Calculated properties

- orthorhombic HgIBr (No. 59): HSE06 calculated smallest direct gap 1.88 eV [experiment: HgIBr (alloy, Cmc21): band gap = 2.7 eV (approximate absorption edge from UV-vis diffuse reflectance)]